Relaxed structures from a DFT study of K on C's site in C (Fd-3m)

They can include metastable forms and reference structures, such as a clean host or a free molecule. Learned potentials proposed many of the starting structures, and made any amorphous part.

A periodic cell (C127K, charge +2, net moment 1 μB), relaxed in HSE06 with forces of up to 0.12 eV/Å left:
128
Lattice="7.1195 -7.1195 0 7.1195 0 7.1195 0 -7.1195 7.1195" pbc="T T T"
C 4.861 -3.97 1.35
C 3.144 -2.253 1.334
C 6.409 -5.476 1.64
C 1.596 -0.687 1.573
C 3.985 -4.887 2.231
C 2.226 -3.125 2.224
C 7.582 -8.483 2.25
C 5.757 -6.649 2.263
C 6.687 -7.553 3.122
C 4.861 -5.768 3.148
C 8.452 -5.788 3.125
C 3.108 -4.004 3.113
C 1.336 -2.252 3.139
C 4.89 -2.221 3.109
C 3.143 -0.446 3.14
C 6.658 -3.967 3.151
C 7.56 -10.234 4.002
C 5.787 -8.453 4.002
C 9.345 -8.456 4.012
C 4.005 -6.68 4.002
C 7.567 -6.672 4.013
C 2.226 -4.893 3.993
C 5.777 -4.888 4.024
C 4 -3.115 4.003
C 6.679 -9.342 4.895
C 4.9 -7.564 4.893
C 8.457 -7.565 4.899
C 3.143 -5.784 4.865
C 6.676 -5.784 4.9
C 10.238 -5.786 4.896
C 1.336 -3.978 4.866
C 4.89 -4.009 4.896
C 8.458 -4.008 4.894
C 6.658 -2.264 4.854
C 3.108 -2.226 4.891
C 4.861 -0.462 4.857
C 7.582 -11.986 5.755
C 5.787 -10.235 5.784
C 9.345 -10.225 5.78
C 4.009 -8.456 5.781
C 7.564 -8.452 5.785
C 11.105 -8.463 5.774
C 2.259 -6.669 5.755
C 5.787 -6.675 5.785
C 9.344 -6.674 5.785
C 4.014 -4.894 5.781
C 7.567 -4.897 5.784
C 5.777 -3.136 5.775
C 1.596 -5.543 6.432
C 6.409 -0.754 6.365
C 6.687 -11.115 6.684
C 4.9 -9.343 6.673
C 8.457 -9.338 6.672
C 3.129 -7.561 6.676
C 6.678 -7.563 6.674
C 10.23 -7.566 6.671
C 4.902 -5.785 6.672
C 8.457 -5.786 6.673
C 12.014 -5.798 6.686
C 3.144 -3.977 6.671
C 6.676 -4.013 6.671
C 10.238 -4.009 6.673
C 4.861 -2.26 6.655
C 8.453 -2.238 6.676
C 12.877 -8.495 7.537
K 7.418 -13.794 7.562
C 5.757 -11.974 7.587
C 9.379 -11.986 7.556
C 4.005 -10.235 7.557
C 7.567 -10.224 7.565
C 11.125 -10.234 7.567
C 2.26 -8.483 7.568
C 5.787 -8.452 7.561
C 9.344 -8.453 7.564
C 4.013 -6.675 7.562
C 7.566 -6.675 7.562
C 11.117 -6.675 7.562
C 5.787 -4.897 7.563
C 9.344 -4.897 7.561
C 7.567 -3.126 7.559
C 8.453 -11.111 8.448
C 12.014 -7.551 8.438
C 3.129 -5.788 8.448
C 6.687 -2.235 8.441
C 6.676 -9.337 8.453
C 10.238 -9.34 8.451
C 4.902 -7.565 8.452
C 8.457 -7.564 8.451
C 6.678 -5.786 8.451
C 10.23 -5.784 8.453
C 4.9 -4.006 8.452
C 8.457 -4.012 8.452
C 11.128 -12.013 9.344
C 5.777 -10.213 9.349
C 9.349 -10.231 9.344
C 12.907 -10.234 9.34
C 4.014 -8.456 9.343
C 7.567 -8.453 9.34
C 11.131 -8.453 9.34
C 5.787 -6.674 9.339
C 9.344 -6.676 9.34
C 7.564 -4.898 9.339
C 9.378 -13.8 9.37
C 7.562 -11.97 9.385
C 10.239 -11.124 10.232
C 8.458 -9.342 10.23
C 12.022 -9.343 10.23
C 6.676 -7.566 10.224
C 10.238 -7.564 10.228
C 4.901 -5.786 10.231
C 8.457 -5.785 10.225
C 6.679 -4.007 10.23
C 11.125 -13.789 11.122
C 9.349 -12.013 11.124
C 12.906 -12.016 11.123
C 7.572 -10.235 11.122
C 11.129 -10.235 11.122
C 5.777 -8.462 11.101
C 9.349 -8.456 11.119
C 7.567 -6.678 11.111
C 12.021 -11.126 12.014
C 10.239 -9.345 12.012
C 8.453 -7.561 11.999
C 6.688 -5.797 12.002
C 12.877 -13.82 12.862
C 11.131 -12.017 12.904
C 9.348 -10.238 12.9
C 7.562 -8.499 12.858

A periodic cell (C127K, charge +2, net moment 3 μB), relaxed in HSE06 with forces of up to 0.14 eV/Å left:
128
Lattice="7.1195 -7.1195 0 7.1195 0 7.1195 0 -7.1195 7.1195" pbc="T T T"
C 4.86 -3.969 1.349
C 3.142 -2.253 1.333
C 6.416 -5.475 1.642
C 1.588 -0.681 1.567
C 3.986 -4.887 2.231
C 2.225 -3.126 2.224
C 7.582 -8.483 2.251
C 5.758 -6.648 2.264
C 6.687 -7.554 3.123
C 4.86 -5.769 3.149
C 8.453 -5.787 3.127
C 3.108 -4.004 3.114
C 1.336 -2.251 3.138
C 4.889 -2.221 3.108
C 3.141 -0.446 3.139
C 6.658 -3.965 3.152
C 7.563 -10.235 4.003
C 5.787 -8.453 4.003
C 9.344 -8.456 4.013
C 4.005 -6.68 4.003
C 7.566 -6.672 4.013
C 2.225 -4.893 3.992
C 5.776 -4.888 4.024
C 4.001 -3.115 4.002
C 6.68 -9.343 4.894
C 4.901 -7.564 4.894
C 8.457 -7.564 4.899
C 3.142 -5.784 4.865
C 6.676 -5.784 4.901
C 10.239 -5.786 4.897
C 1.336 -3.979 4.867
C 4.889 -4.009 4.897
C 8.459 -4.008 4.895
C 6.658 -2.265 4.853
C 3.108 -2.226 4.891
C 4.86 -0.461 4.856
C 7.582 -11.986 5.754
C 5.787 -10.233 5.784
C 9.344 -10.224 5.781
C 4.008 -8.455 5.782
C 7.565 -8.453 5.785
C 11.105 -8.463 5.774
C 2.258 -6.669 5.753
C 5.787 -6.675 5.785
C 9.345 -6.674 5.785
C 4.013 -4.895 5.782
C 7.566 -4.897 5.785
C 5.776 -3.136 5.775
C 1.588 -5.549 6.438
C 6.416 -0.755 6.363
C 6.687 -11.114 6.682
C 4.9 -9.343 6.673
C 8.457 -9.338 6.673
C 3.127 -7.561 6.676
C 6.678 -7.564 6.673
C 10.231 -7.565 6.672
C 4.901 -5.785 6.673
C 8.457 -5.786 6.673
C 12.015 -5.798 6.686
C 3.142 -3.978 6.672
C 6.676 -4.013 6.671
C 10.239 -4.01 6.674
C 4.86 -2.261 6.656
C 8.454 -2.24 6.675
C 12.877 -8.497 7.536
K 7.399 -13.794 7.562
C 5.758 -11.972 7.588
C 9.378 -11.984 7.556
C 4.005 -10.234 7.557
C 7.566 -10.224 7.565
C 11.125 -10.235 7.567
C 2.259 -8.485 7.568
C 5.787 -8.452 7.561
C 9.345 -8.452 7.563
C 4.013 -6.675 7.562
C 7.566 -6.675 7.562
C 11.12 -6.675 7.562
C 5.787 -4.898 7.563
C 9.344 -4.897 7.562
C 7.566 -3.125 7.559
C 8.454 -11.109 8.45
C 12.015 -7.551 8.439
C 3.127 -5.789 8.447
C 6.687 -2.235 8.442
C 6.676 -9.336 8.453
C 10.239 -9.34 8.45
C 4.902 -7.564 8.452
C 8.457 -7.564 8.451
C 6.678 -5.786 8.451
C 10.231 -5.784 8.453
C 4.9 -4.007 8.452
C 8.457 -4.011 8.451
C 11.128 -12.014 9.343
C 5.776 -10.213 9.349
C 9.35 -10.23 9.344
C 12.907 -10.236 9.34
C 4.013 -8.455 9.342
C 7.567 -8.452 9.34
C 11.132 -8.453 9.341
C 5.787 -6.674 9.339
C 9.344 -6.675 9.339
C 7.565 -4.897 9.34
C 9.378 -13.8 9.371
C 7.565 -11.968 9.388
C 10.24 -11.124 10.232
C 8.458 -9.341 10.229
C 12.023 -9.343 10.23
C 6.676 -7.566 10.224
C 10.239 -7.563 10.227
C 4.9 -5.785 10.23
C 8.457 -5.786 10.225
C 6.68 -4.007 10.23
C 11.124 -13.789 11.121
C 9.35 -12.013 11.125
C 12.907 -12.016 11.121
C 7.574 -10.235 11.122
C 11.129 -10.234 11.122
C 5.776 -8.462 11.101
C 9.35 -8.456 11.118
C 7.566 -6.678 11.112
C 12.023 -11.126 12.014
C 10.24 -9.345 12.012
C 8.453 -7.562 11.997
C 6.687 -5.795 12.002
C 12.878 -13.821 12.86
C 11.132 -12.016 12.903
C 9.35 -10.239 12.9
C 7.566 -8.501 12.856

A periodic cell (C127K, charge +2, net moment 1 μB), relaxed in DD-RSH-CAM with forces of up to 0.12 eV/Å left:
128
Lattice="7.1195 -7.1195 0 7.1195 0 7.1195 0 -7.1195 7.1195" pbc="T T T"
C 4.861 -3.969 1.35
C 3.144 -2.253 1.334
C 6.409 -5.476 1.64
C 1.596 -0.686 1.572
C 7.582 -8.483 2.25
C 3.985 -4.887 2.231
C 2.226 -3.125 2.224
C 5.758 -6.649 2.262
C 6.688 -7.553 3.122
C 4.861 -5.768 3.148
C 8.452 -5.789 3.125
C 3.108 -4.004 3.113
C 1.336 -2.252 3.139
C 4.89 -2.221 3.109
C 3.143 -0.446 3.14
C 6.658 -3.967 3.151
C 7.561 -10.234 4.002
C 5.787 -8.453 4.002
C 9.345 -8.456 4.012
C 4.005 -6.68 4.002
C 7.567 -6.672 4.013
C 2.226 -4.894 3.993
C 5.777 -4.888 4.024
C 4 -3.115 4.003
C 6.679 -9.342 4.894
C 4.901 -7.564 4.893
C 8.457 -7.565 4.899
C 3.144 -5.784 4.865
C 6.676 -5.784 4.9
C 10.238 -5.786 4.896
C 1.336 -3.978 4.866
C 4.89 -4.009 4.896
C 8.458 -4.008 4.894
C 6.658 -2.264 4.854
C 3.108 -2.226 4.892
C 4.861 -0.462 4.857
C 7.582 -11.987 5.755
C 5.787 -10.235 5.784
C 9.345 -10.225 5.781
C 4.009 -8.456 5.781
C 7.564 -8.452 5.785
C 11.104 -8.463 5.774
C 2.259 -6.668 5.755
C 5.787 -6.675 5.785
C 9.344 -6.674 5.785
C 4.014 -4.894 5.782
C 7.566 -4.897 5.784
C 5.777 -3.136 5.775
C 1.596 -5.544 6.433
C 6.409 -0.754 6.364
C 6.688 -11.115 6.684
C 4.9 -9.343 6.673
C 8.457 -9.338 6.672
C 3.129 -7.561 6.676
C 6.678 -7.563 6.674
C 10.23 -7.566 6.671
C 4.902 -5.785 6.672
C 8.457 -5.786 6.673
C 12.014 -5.799 6.686
C 3.144 -3.977 6.671
C 6.676 -4.013 6.671
C 10.238 -4.009 6.673
C 4.861 -2.261 6.655
C 8.453 -2.238 6.676
C 12.877 -8.495 7.537
K 7.416 -13.794 7.562
C 5.757 -11.974 7.588
C 9.379 -11.986 7.556
C 4.005 -10.235 7.557
C 7.567 -10.224 7.565
C 11.125 -10.234 7.567
C 2.259 -8.483 7.569
C 5.787 -8.452 7.561
C 9.344 -8.453 7.564
C 4.013 -6.675 7.562
C 7.566 -6.675 7.562
C 11.117 -6.675 7.562
C 5.787 -4.897 7.563
C 9.344 -4.897 7.561
C 7.567 -3.126 7.559
C 8.453 -11.111 8.448
C 12.014 -7.551 8.438
C 3.129 -5.788 8.448
C 6.688 -2.235 8.44
C 6.676 -9.337 8.453
C 10.238 -9.34 8.451
C 4.902 -7.565 8.452
C 8.457 -7.564 8.451
C 6.678 -5.786 8.451
C 10.23 -5.784 8.453
C 4.9 -4.006 8.451
C 8.457 -4.012 8.452
C 11.128 -12.013 9.344
C 5.777 -10.213 9.349
C 9.349 -10.232 9.344
C 12.906 -10.234 9.341
C 4.014 -8.455 9.343
C 7.567 -8.453 9.34
C 11.131 -8.453 9.34
C 5.787 -6.674 9.339
C 9.344 -6.676 9.34
C 7.564 -4.898 9.339
C 9.378 -13.801 9.369
C 7.562 -11.971 9.385
C 10.239 -11.124 10.232
C 8.458 -9.342 10.23
C 12.022 -9.342 10.23
C 6.676 -7.566 10.224
C 10.238 -7.564 10.228
C 4.901 -5.786 10.231
C 8.457 -5.785 10.225
C 6.679 -4.007 10.23
C 11.125 -13.789 11.122
C 9.348 -12.013 11.124
C 12.906 -12.016 11.123
C 7.572 -10.235 11.122
C 11.129 -10.234 11.122
C 5.777 -8.462 11.101
C 9.348 -8.456 11.119
C 7.567 -6.678 11.111
C 12.022 -11.127 12.014
C 10.239 -9.345 12.012
C 8.453 -7.561 11.999
C 6.688 -5.797 12.002
C 12.877 -13.82 12.862
C 11.131 -12.016 12.904
C 9.348 -10.238 12.9
C 7.562 -8.498 12.859

A periodic cell (C127K, charge +1, net moment 2 μB), relaxed in DD-RSH-CAM with forces of up to 0.18 eV/Å left:
128
Lattice="7.1195 -7.1195 0 7.1195 0 7.1195 0 -7.1195 7.1195" pbc="T T T"
C 4.862 -3.965 1.346
C 3.132 -2.242 1.33
C 1.545 -0.63 1.517
C 6.485 -5.474 1.643
C 7.579 -8.47 2.238
C 3.988 -4.885 2.232
C 2.223 -3.121 2.223
C 5.756 -6.622 2.288
C 6.687 -7.546 3.122
C 8.46 -5.777 3.131
C 3.108 -4.003 3.114
C 1.333 -2.244 3.131
C 4.89 -2.22 3.108
C 3.132 -0.442 3.13
C 4.862 -5.772 3.153
C 6.675 -3.96 3.158
C 7.563 -10.234 4.002
C 5.791 -8.45 4.003
C 9.342 -8.455 4.008
C 4 -6.674 4.009
C 7.57 -6.668 4.013
C 2.223 -4.895 3.997
C 5.778 -4.884 4.025
C 3.999 -3.115 4.003
C 6.675 -2.271 4.847
C 6.681 -9.342 4.895
C 4.901 -7.563 4.895
C 8.459 -7.562 4.898
C 3.132 -5.788 4.875
C 6.678 -5.781 4.901
C 10.245 -5.787 4.898
C 1.333 -3.987 4.874
C 4.89 -4.01 4.897
C 8.463 -4.008 4.895
C 3.108 -2.227 4.891
C 4.862 -0.459 4.852
C 7.579 -11.999 5.767
C 5.79 -10.234 5.787
C 9.342 -10.229 5.782
C 4.01 -8.455 5.782
C 7.567 -8.451 5.785
C 11.108 -8.464 5.773
C 2.245 -6.676 5.765
C 5.788 -6.674 5.785
C 9.349 -6.674 5.786
C 4.007 -4.897 5.784
C 7.569 -4.897 5.785
C 5.778 -3.138 5.771
C 6.485 -0.756 6.362
C 1.545 -5.6 6.488
C 6.687 -11.115 6.691
C 4.9 -9.342 6.675
C 8.459 -9.339 6.674
C 3.125 -7.563 6.674
C 6.679 -7.563 6.674
C 10.237 -7.566 6.671
C 4.9 -5.786 6.673
C 8.461 -5.786 6.673
C 12.031 -5.802 6.689
C 3.132 -3.988 6.675
C 6.677 -4.014 6.669
C 10.246 -4.011 6.674
C 4.862 -2.266 6.659
C 8.46 -2.243 6.665
C 12.875 -8.52 7.509
K 7.165 -13.794 7.562
C 9.365 -11.997 7.564
C 5.756 -11.949 7.615
C 4 -10.228 7.563
C 7.57 -10.223 7.569
C 11.12 -10.242 7.561
C 2.246 -8.472 7.561
C 5.788 -8.451 7.563
C 9.348 -8.452 7.563
C 4.009 -6.675 7.562
C 7.569 -6.675 7.562
C 11.127 -6.675 7.562
C 5.788 -4.899 7.562
C 9.349 -4.898 7.561
C 7.57 -3.126 7.555
C 10.246 -9.339 8.45
C 12.03 -7.548 8.435
C 3.125 -5.787 8.45
C 8.459 -4.011 8.45
C 6.687 -2.235 8.434
C 8.46 -11.106 8.46
C 6.678 -9.336 8.456
C 4.9 -7.564 8.451
C 8.461 -7.564 8.451
C 6.679 -5.787 8.45
C 10.237 -5.784 8.453
C 4.901 -4.007 8.45
C 11.13 -12.014 9.342
C 9.357 -10.226 9.344
C 12.91 -10.235 9.338
C 4.007 -8.453 9.34
C 7.57 -8.452 9.34
C 11.143 -8.449 9.337
C 5.788 -6.675 9.338
C 9.349 -6.675 9.339
C 7.567 -4.898 9.339
C 9.365 -13.793 9.359
C 7.576 -11.943 9.413
C 5.778 -10.212 9.353
C 10.245 -11.123 10.234
C 8.463 -9.342 10.229
C 12.028 -9.341 10.229
C 6.678 -7.568 10.223
C 10.245 -7.562 10.226
C 4.901 -5.787 10.229
C 8.459 -5.787 10.226
C 6.681 -4.008 10.229
C 11.12 -13.795 11.115
C 9.357 -12.013 11.13
C 12.91 -12.019 11.121
C 7.572 -10.234 11.122
C 11.136 -10.235 11.122
C 5.779 -8.466 11.099
C 9.357 -8.457 11.114
C 7.57 -6.682 11.111
C 12.028 -11.128 12.015
C 10.245 -9.347 12.01
C 8.46 -7.572 11.994
C 6.687 -5.803 12.002
C 12.876 -13.848 12.836
C 7.576 -8.526 12.83
C 11.143 -12.02 12.907
C 9.357 -10.243 12.9

A periodic cell (C127K, net moment 1 μB), relaxed in DD-RSH-CAM:
128
Lattice="7.1195 -7.1195 0 7.1195 0 7.1195 0 -7.1195 7.1195" pbc="T T T"
K 7.01 -6.674 0.442
C 4.858 -3.96 1.346
C 3.131 -2.235 1.323
C 1.519 -0.563 1.448
C 6.493 -5.484 1.633
C 7.594 -8.45 2.218
C 3.986 -4.883 2.235
C 2.223 -3.113 2.22
C 5.745 -6.616 2.302
C 6.689 -7.543 3.117
C 8.467 -5.78 3.123
C 3.104 -4.001 3.116
C 1.328 -2.232 3.119
C 4.891 -2.22 3.107
C 3.131 -0.435 3.122
C 4.858 -5.772 3.158
C 6.679 -3.964 3.154
C 7.57 -10.234 4.002
C 9.342 -8.452 4
C 5.796 -8.449 4
C 4.001 -6.671 4.013
C 7.573 -6.666 4.009
C 2.223 -4.897 4.005
C 5.779 -4.884 4.025
C 3.999 -3.115 4.003
C 4.858 -0.458 4.847
C 6.685 -9.344 4.893
C 4.905 -7.563 4.893
C 8.46 -7.562 4.894
C 3.131 -5.795 4.883
C 6.681 -5.781 4.899
C 10.246 -5.787 4.895
C 1.328 -3.998 4.885
C 4.891 -4.01 4.898
C 8.466 -4.007 4.894
C 6.679 -2.266 4.851
C 3.104 -2.229 4.889
C 7.594 -12.019 5.787
C 5.796 -10.236 5.788
C 9.342 -10.236 5.785
C 4.017 -8.455 5.782
C 7.57 -8.453 5.784
C 11.105 -8.467 5.77
C 2.252 -6.669 5.776
C 5.791 -6.674 5.785
C 9.349 -6.675 5.783
C 4.008 -4.899 5.786
C 7.571 -4.896 5.784
C 5.779 -3.138 5.771
C 6.493 -0.746 6.372
C 1.519 -5.667 6.556
C 6.688 -11.12 6.693
C 4.905 -9.344 6.674
C 8.46 -9.343 6.675
C 3.132 -7.567 6.67
C 6.682 -7.564 6.673
C 10.235 -7.567 6.669
C 4.903 -5.787 6.674
C 8.462 -5.785 6.673
C 12.022 -5.798 6.686
C 3.131 -3.995 6.682
C 6.681 -4.012 6.669
C 10.246 -4.008 6.675
C 4.858 -2.27 6.66
C 8.468 -2.236 6.667
C 12.864 -8.534 7.503
C 9.372 -12.007 7.557
C 5.744 -11.935 7.621
C 4.001 -10.224 7.566
C 7.573 -10.228 7.571
C 11.12 -10.245 7.559
C 2.252 -8.462 7.568
C 5.791 -8.452 7.563
C 9.349 -8.454 7.562
C 4.014 -6.675 7.562
C 7.571 -6.675 7.562
C 11.122 -6.675 7.562
C 5.791 -4.898 7.562
C 9.349 -4.896 7.562
C 7.573 -3.121 7.554
C 10.246 -9.342 8.45
C 12.022 -7.551 8.438
C 8.46 -4.007 8.45
C 6.688 -2.229 8.431
C 8.468 -11.114 8.457
C 6.681 -9.338 8.456
C 4.903 -7.563 8.451
C 8.462 -7.564 8.452
C 3.132 -5.782 8.454
C 6.682 -5.786 8.451
C 10.235 -5.782 8.455
C 4.905 -4.006 8.451
C 9.371 -13.8 9.348
C 11.137 -12.014 9.342
C 9.358 -10.229 9.343
C 12.915 -10.233 9.336
C 4.008 -8.451 9.338
C 7.571 -8.453 9.341
C 11.139 -8.451 9.338
C 5.791 -6.675 9.339
C 9.349 -6.675 9.341
C 7.57 -4.897 9.34
C 7.583 -11.948 9.408
C 5.779 -10.212 9.353
C 10.25 -11.123 10.233
C 8.466 -9.343 10.23
C 12.031 -9.341 10.228
C 6.681 -7.568 10.225
C 10.246 -7.562 10.229
C 4.905 -5.786 10.231
C 8.46 -5.787 10.23
C 6.685 -4.006 10.231
C 11.12 -13.798 11.112
C 9.358 -12.014 11.127
C 12.915 -12.02 11.124
C 7.571 -10.235 11.122
C 11.139 -10.235 11.122
C 5.779 -8.466 11.099
C 9.358 -8.456 11.117
C 7.573 -6.683 11.116
C 12.031 -11.128 12.016
C 10.25 -9.346 12.011
C 8.467 -7.57 12.002
C 6.689 -5.806 12.008
C 12.864 -13.853 12.822
C 7.583 -8.521 12.836
C 11.139 -12.018 12.906
C 9.358 -10.24 12.901

A periodic cell (C127K, charge -1, net moment 2 μB), relaxed in DD-RSH-CAM with forces of up to 0.12 eV/Å left:
128
Lattice="7.1195 -7.1195 0 7.1195 0 7.1195 0 -7.1195 7.1195" pbc="T T T"
K 7.368 -6.815 0.578
C 4.865 -3.971 1.325
C 3.146 -2.252 1.324
C 6.408 -5.467 1.618
C 1.633 -0.702 1.588
C 3.99 -4.887 2.227
C 2.231 -3.127 2.225
C 7.606 -8.492 2.26
C 5.745 -6.626 2.266
C 6.689 -7.549 3.111
C 4.865 -5.784 3.145
C 8.454 -5.784 3.112
C 3.11 -4.009 3.115
C 6.685 -3.971 3.144
C 1.337 -2.253 3.141
C 4.898 -2.221 3.108
C 3.146 -0.437 3.139
C 7.568 -10.237 4.005
C 9.35 -8.456 4.014
C 5.791 -8.447 3.997
C 4.001 -6.668 4.004
C 7.568 -6.67 4.005
C 2.223 -4.897 4.001
C 5.78 -4.886 4.016
C 4.003 -3.115 4.002
C 6.68 -9.341 4.89
C 4.9 -7.559 4.889
C 8.459 -7.562 4.896
C 3.132 -5.799 4.876
C 6.678 -5.781 4.895
C 10.239 -5.782 4.891
C 1.323 -3.991 4.878
C 4.894 -4.01 4.897
C 8.458 -4.003 4.89
C 6.684 -2.257 4.858
C 3.111 -2.228 4.896
C 4.865 -0.438 4.858
C 7.598 -12.002 5.771
C 5.791 -10.233 5.783
C 9.342 -10.233 5.784
C 7.566 -8.452 5.783
C 11.109 -8.458 5.774
C 4.009 -8.449 5.781
C 5.788 -6.672 5.782
C 9.345 -6.672 5.782
C 2.242 -6.643 5.768
C 4.006 -4.896 5.783
C 7.567 -4.894 5.781
C 5.78 -3.13 5.774
C 6.404 -0.735 6.353
C 1.514 -5.62 6.511
C 6.685 -11.122 6.678
C 4.9 -9.341 6.669
C 8.457 -9.342 6.673
C 3.122 -7.557 6.671
C 6.678 -7.562 6.671
C 10.233 -7.563 6.67
C 4.899 -5.784 6.671
C 8.458 -5.783 6.67
C 12.02 -5.79 6.678
C 3.133 -3.988 6.686
C 6.678 -4.008 6.668
C 10.239 -4.004 6.67
C 4.864 -2.258 6.67
C 8.454 -2.225 6.672
C 9.363 -11.998 7.531
C 12.863 -8.499 7.516
C 5.751 -11.965 7.586
C 4.004 -10.231 7.56
C 7.566 -10.231 7.564
C 11.121 -10.236 7.555
C 2.268 -8.484 7.574
C 5.788 -8.451 7.561
C 9.345 -8.452 7.561
C 4.009 -6.674 7.561
C 7.567 -6.673 7.561
C 11.123 -6.672 7.559
C 5.787 -4.895 7.559
C 9.345 -4.895 7.56
C 7.568 -3.118 7.557
C 8.457 -11.121 8.447
C 10.241 -9.341 8.448
C 12.022 -7.551 8.438
C 3.122 -5.783 8.444
C 6.678 -5.783 8.45
C 4.9 -4.002 8.447
C 6.689 -2.224 8.437
C 6.678 -9.339 8.452
C 4.902 -7.563 8.45
C 8.459 -7.563 8.451
C 10.233 -5.782 8.451
C 8.459 -4.008 8.45
C 11.128 -12.012 9.336
C 5.781 -10.219 9.346
C 9.347 -10.23 9.337
C 12.91 -10.229 9.335
C 4.017 -8.456 9.343
C 7.567 -8.452 9.339
C 11.132 -8.447 9.335
C 5.788 -6.673 9.339
C 9.345 -6.673 9.34
C 7.567 -4.896 9.339
C 9.388 -13.806 9.371
C 7.55 -11.965 9.379
C 10.24 -11.121 10.227
C 8.46 -9.342 10.229
C 12.023 -9.338 10.225
C 6.678 -7.564 10.226
C 10.241 -7.561 10.229
C 4.9 -5.781 10.228
C 8.457 -5.785 10.229
C 6.68 -4.003 10.229
C 11.124 -13.791 11.118
C 9.347 -12.011 11.12
C 12.91 -12.015 11.121
C 7.565 -10.232 11.119
C 11.129 -10.23 11.118
C 5.781 -8.458 11.105
C 9.347 -8.45 11.118
C 7.566 -6.676 11.119
C 12.022 -11.123 12.01
C 10.24 -9.34 12.009
C 8.457 -7.56 12.009
C 6.685 -5.79 12.009
C 12.87 -13.818 12.852
C 11.131 -12.014 12.902
C 9.347 -10.233 12.899
C 7.55 -8.493 12.852

A periodic cell (C127K, charge -2, net moment 1 μB), relaxed in DD-RSH-CAM:
128
Lattice="7.1195 -7.1195 0 7.1195 0 7.1195 0 -7.1195 7.1195" pbc="T T T"
C 4.866 -3.964 1.338
C 3.139 -2.238 1.322
C 1.552 -0.615 1.51
C 6.409 -5.446 1.673
C 7.615 -8.459 2.237
C 3.991 -4.882 2.237
C 2.228 -3.112 2.227
C 5.75 -6.62 2.285
C 6.693 -7.543 3.115
C 8.463 -5.78 3.118
C 3.11 -4 3.119
C 1.328 -2.234 3.131
C 4.898 -2.215 3.112
C 3.138 -0.424 3.134
C 4.866 -5.781 3.156
C 6.693 -3.963 3.156
C 7.577 -10.23 4.008
C 5.799 -8.444 4.004
C 9.348 -8.448 4.01
C 4.006 -6.666 4.014
C 7.573 -6.664 4.009
C 2.228 -4.893 4.007
C 5.784 -4.881 4.027
C 4.005 -3.111 4.008
C 6.687 -9.341 4.897
C 4.905 -7.56 4.897
C 8.462 -7.559 4.899
C 3.138 -5.798 4.883
C 6.682 -5.778 4.903
C 10.248 -5.782 4.899
C 1.328 -3.988 4.886
C 4.898 -4.006 4.904
C 8.466 -4.002 4.899
C 6.693 -2.259 4.861
C 3.11 -2.222 4.898
C 4.866 -0.44 4.861
C 7.614 -12.002 5.78
C 5.799 -10.234 5.795
C 9.348 -10.229 5.79
C 11.111 -8.459 5.779
C 4.015 -8.448 5.791
C 7.572 -8.45 5.789
C 5.792 -6.67 5.79
C 9.351 -6.67 5.788
C 2.254 -6.645 5.776
C 4.011 -4.893 5.79
C 7.572 -4.892 5.789
C 5.784 -3.13 5.779
C 6.409 -0.776 6.344
C 1.551 -5.608 6.508
C 6.692 -11.124 6.695
C 4.905 -9.341 6.679
C 8.462 -9.339 6.68
C 3.124 -7.559 6.68
C 6.683 -7.561 6.678
C 10.238 -7.562 6.677
C 4.903 -5.782 6.68
C 8.464 -5.78 6.678
C 12.031 -5.794 6.692
C 3.139 -3.984 6.695
C 6.683 -4.006 6.675
C 10.248 -4.002 6.68
C 4.866 -2.258 6.679
C 8.464 -2.222 6.678
C 9.374 -11.997 7.543
C 12.87 -8.507 7.518
K 7.224 -13.791 7.569
C 5.751 -11.954 7.618
C 4.007 -10.226 7.573
C 7.573 -10.229 7.574
C 11.126 -10.235 7.563
C 2.255 -8.464 7.593
C 9.351 -8.451 7.569
C 5.792 -8.449 7.569
C 4.011 -6.671 7.568
C 7.572 -6.671 7.568
C 11.129 -6.671 7.568
C 5.792 -4.893 7.567
C 9.351 -4.891 7.568
C 7.573 -3.111 7.562
C 12.031 -7.547 8.444
C 6.692 -2.217 8.441
C 8.464 -11.119 8.459
C 6.683 -9.335 8.461
C 10.248 -9.339 8.457
C 4.904 -7.559 8.457
C 8.464 -7.561 8.458
C 3.125 -5.782 8.456
C 6.683 -5.78 8.458
C 10.238 -5.779 8.46
C 4.905 -4 8.457
C 8.462 -4.002 8.456
C 11.134 -12.013 9.345
C 9.354 -10.229 9.347
C 12.918 -10.227 9.341
C 4.011 -8.448 9.346
C 7.573 -8.45 9.347
C 11.14 -8.445 9.343
C 5.792 -6.671 9.346
C 9.351 -6.671 9.348
C 7.572 -4.892 9.347
C 9.374 -13.816 9.36
C 7.562 -11.957 9.401
C 5.784 -10.212 9.357
C 10.248 -11.12 10.238
C 8.466 -9.34 10.238
C 12.032 -9.337 10.234
C 6.683 -7.563 10.233
C 10.248 -7.559 10.237
C 4.905 -5.781 10.239
C 8.462 -5.783 10.237
C 6.686 -4 10.239
C 11.125 -13.794 11.123
C 9.354 -12.012 11.129
C 12.918 -12.017 11.132
C 7.572 -10.231 11.128
C 11.138 -10.23 11.128
C 5.784 -8.459 11.109
C 9.354 -8.449 11.127
C 7.573 -6.677 11.127
C 12.031 -11.124 12.022
C 10.248 -9.34 12.018
C 8.464 -7.561 12.018
C 6.693 -5.798 12.021
C 12.87 -13.841 12.851
C 11.14 -12.015 12.913
C 9.354 -10.233 12.909
C 7.562 -8.504 12.855
